Calculated properties

ordered Al0.5Ga0.5F3 (space group R-3) (+2.25% biaxial strain in the (0001) plane) was studied in PBE+D3, where its calculated E_g equals 5.63 eV. rubidium tantalum niobium oxide (Rb2TaNbO6) (space group Pm) (on the lattice of K2TaNbO6) was studied in PBEsol, where its calculated E_g equals 1.87 eV. zinc-blende GaAs (space group F-43m) was studied in HSE06, where its calculated E_g equals 1.03 eV. Experimentally, GaAs (F-43m) has a band gap of 1.43 eV (bulk). Cd2SnGeO6 (space group R3) (on the lattice of Cu2SnGeO6) was studied in mBJ, where its calculated E_g equals 3.48 eV. bismuth aluminum oxide (Bi2Al4O9) (space group Pbam) (+2% biaxial strain in the (001) plane) was studied in HSE06@PBE, where its calculated E_g equals 4.10 eV. Within PBEsol, yttrium cobalt nickel oxide (Y2CoNiO6) (space group P4mm) (on the lattice of Bi2CoNiO6) is found to have a calculated E_g of 0.00 eV. TiPBr (space group P3m1) was studied in HSE06, where its calculated E_g equals 1.85 eV. Within optB88-vdW, Nb3CrN4 (space group Imm2) (at 6 GPa) is found to have a calculated E_g of 0.00 eV. the Co-Ni-In compound Co2NiIn (space group I4/mmm) (+2.4% biaxial strain in the (001) plane, other dimensions held) was studied in PBE, where its calculated E_g equals 0.00 eV. Within PBE, MoP2 (space group C2/m) (+2.25% shear strain between [010] and [001]) is found to have a calculated E_g of 0.00 eV. Measurements on unstrained MoP2 (orthorhombic Cmc21) find a band gap of 0 eV (metallic, no gap). Ga2NP (space group P4/mmm) was studied in r2SCAN, where its calculated E_g equals 0.00 eV. ordered Cd0.75Zn0.25O (space group P-1) (Cm order) was studied in r2SCAN, where its calculated E_g equals 0.20 eV. Experimentally, Cd0.75Zn0.25O (alloy, Fm-3m) has an optical gap of 2.8 eV.